Task: estimate the r2SCAN result for CsCl-type CaO.
Answer: calculated direct band gap 3.58 eV
Experiment gives CaO (Fm-3m) a smallest direct gap of 7.08 eV (assigned to Γ though others put the least direct gap at X, at an unstated temperature).

Task: estimate the r²SCAN+U result for Na5Co7F24 (P-1).
Answer: calculated VBM–CBM gap 0.78 eV

Task: estimate the r2SCAN result for the bismuth copper sulfide Bi5Cu4S10 (C2/m, #12).
Answer: volume 22.0 A^3/atom
Experiment gives Bi5Cu4S10 (C2/m) a volume of 22.17 Å³/atom (diffraction).

Task: estimate the r²SCAN+U+rVV10 result for the scandium chromium fluoride ScCrF5 (C2/c, #15).
Answer: volumetric mass density 3.41 g/cm3 and energy relative to the most stable decomposition products 32 meV atom⁻¹

Q: What does r²SCAN+rVV10 give for the magnesium telluride MgTe (P42/mnm, #136)?
A: The volume is 34.8 A^3/atom.
Experiment gives MgTe (P63mc) a volume of 33.00 Å³/atom (diffraction).

Task: estimate the r²SCAN+D4 result for NH4SF3 (P1, #1).
Answer: volume 10.8 A^3/atom

Task: estimate the r²SCAN+D4 result for the gold scandium chloride Au3ScCl6 (C2/m, #12).
Answer: E_form -1.14 eV/atom

Task: estimate the r²SCAN+U result for the strontium cobalt oxide Sr2CoO4 (I4/mmm, #139).
Answer: volume 13.1 A^3/atom

Task: estimate the r2SCAN result for the lanthanum tungsten nitride La3WN5 (I4/mcm, #140).
Answer: volume 15.8 A^3/atom

Task: estimate the r²SCAN+rVV10 result for the lead oxide PbO (P213, #198).
Answer: E_form -1.22 eV/atom
In experiments on PbO (litharge, P4/nmm), the formation enthalpy is -51.5 kcal/mol, or -1.12 eV/atom (298 K).

Task: estimate the r²SCAN+rVV10 result for the strontium manganese phosphide SrMn2P2 (I4/mmm, #139).
Answer: maximum on-site magnetic moment 3.59 Bohr magnetons, volume magnetization μ0M 0.00 T and ferromagnetic stabilization energy relative to the lowest competing magnetic order -433 meV per magnetic atom

Q: What does r2SCAN give for RePSe (P21/c, #14)?
A: The magnetization M is 0.00 μB/atom.

Q: What does r2SCAN give for the sodium copper iron oxide Na3CuFe2O6 (C2, #5)?
A: The volume is 10.5 A^3/atom.

Q: What does r²SCAN+rVV10 give for Ga19CsGe17Te18 (R3m, #160)?
A: The shear elastic modulus is 10 GPa and the Young's modulus is 24 GPa.

Task: estimate the PBE result for the lithium lanthanum tantalum oxide LiLa2TaO6 (P21/c, #14).
Answer: volumetric mass density 7.03 g/cm3, energy relative to the most stable decomposition products 13 meV atom⁻¹ and energy of cohesion 6.81 eV/atom

Task: estimate the r²SCAN+U result for the nickel oxide Ni5O8 (C2/m, #12).
Answer: volume 9.5 A^3/atom

Q: What does PBE give for AgAuZn2 (Fm-3m)?
A: The volumetric mass density is 11.23 g/cm3, the energy relative to the most stable decomposition products is -13 meV atom⁻¹, the energy of cohesion is 2.10 eV/atom and the D(EF) is 0.25 per eV per atom.

Task: estimate the r²SCAN+rVV10 result for RbGa25Ge23Te24 (R3).
Answer: magnetization M 0.00 μB/atom

Task: estimate the HSE06 result for the lanthanum actinium sulfide LaAcS3 (Pnma, #62).
Answer: calculated VBM–CBM gap 1.95 eV

Task: estimate the r2SCAN result for YbCuSi (P63/mmc).
Answer: shear elastic modulus 49 GPa and Young's modulus 121 GPa

Task: estimate the PBE result for the yttrium iridium boride YIr2B2 (Fddd, #70).
Answer: volume 14.7 A^3/atom
In the lab, it shows a volume of 14.40 Å³/atom (diffraction).

Q: What does PBE give for Mn5O8 (F-43m)?
A: The volume is 10.6 A^3/atom.
When Mn5O8 (C2/m) is measured, the volume is 10.42 Å³/atom (diffraction).

Q: What does r2SCAN give for Fe3Co4Cu intermetallic (Im-3m, #229)?
A: The volume is 11.3 A^3/atom.

Task: estimate the HSE06 result for the barium strontium tantalum oxide Ba4Sr2Ta2O11 (I4/m, #87).
Answer: magnetization M 0.00 μB/atom

Task: estimate the r2SCAN result for the lithium chromium oxide Li2CrO2 (Immm, #71).
Answer: E_form -2.03 eV/atom

Task: estimate the r2SCAN result for the thorium vanadium sulfide Th4VS5 (R-3m, #166).
Answer: shear elastic modulus 47 GPa and Young's modulus 124 GPa

Task: estimate the r²SCAN+rVV10 result for the lithium protactinium selenide Li2PaSe3 (Immm, #71).
Answer: bulk modulus B 45 GPa

Q: What does PBE give for Y2O5Te (P21, #4)?
A: The energy relative to the most stable decomposition products is 33 meV atom⁻¹.

Task: estimate the PBE result for Li8CuO10 (P4/mmm, #123).
Answer: E_form -1.11 eV/atom

Task: estimate the DD-r²SCANH with spin-orbit coupling result for the strontium silver phosphide SrAgP (P63/mmc, #194).
Answer: calculated VBM–CBM gap 0.98 eV

Task: estimate the r²SCAN+U result for the potassium iron iodide KFeI4 (I41/a, #88).
Answer: volumetric mass density 3.80 g/cm3 and energy relative to the most stable decomposition products 44 meV atom⁻¹

Task: estimate the r2SCAN result for SrHgGa intermetallic (P63/mmc, #194).
Answer: magnetization M 0.00 μB/atom